Computed values

AgTi (#221), lattice fixed to that of TiRu
functional: AM05
maximum spin magnetic moment on a single atom: 0.305 μ_B

strontium peroxide (#139), uniaxial strain ∥ [100]: -2%
functional: MACE-MPA-0 (machine-learned potential)
V/N: 14.6 Å³/atom
measured: unstrained SrO2 (I4/mmm): volume = 13.76 Å³/atom (diffraction)

K2CdSiTe4 (I-42m), +2% biaxial strain in the (110) plane
functional: HSE
length of lattice vector a: 8.705 Å
cell length c: 7.387 Å
mass per unit volume: 4.328 g/cc
nearest-neighbor distance averaged over all atoms: 2.853 Å
minimum first-shell coordination distance d_min of Cd: 2.891 Å
maximum distance from Cd to its first-shell neighbors: 2.898 Å

CTaTi₂ (#65), lattice fixed to that of HfTi₂C
functional: WC
density of electronic states g(E) within roughly 0.2 eV on either side of the Fermi level: 0.749 states/eV per atom
Fermi velocity averaged over the Fermi surface: 2.555 10⁵ m/s

Al₆As₃In₂P₅ (#156)
functional: PET-OMAD-S (machine-learned potential)
V/N: 22.5 Å³/atom

silver tricyanomethanide (#46), at 6 GPa
functional: rev-vdW-DF2
remark: doubtful
hole conductivity effective mass (directional harmonic mean): 1.695 m_0

NbS₆TiV (#8), uniaxial strain ∥ [010]: -0.75%
functional: rev-vdW-DF2
magnetic moment per atom: 0.19 μB/atom

Ag₂LiPSe₄ (#82)
functional: SOGGA
electron band mass: 0.16 m_0

Hg₃Se₂Sn₃Te₄ (#12), ordering with C2/m symmetry, 50% of pairs unlike
functional: MS0
density of electronic states g(E) within roughly 0.4 eV on either side of the Fermi level: 0.380 states/eV per atom

C₆H₈O₄ (#1)
functional: DD-r²SCANH
calculated band-gap energy: 7.06 eV

Mg₆O₂OsS₆ (#139)
functional: TM
E_form: -1.34 eV/atom

Ba₃Fe₂O₉Sn (#164)
functional: GGA-PBEsol
V/N: 12.6 Å³/atom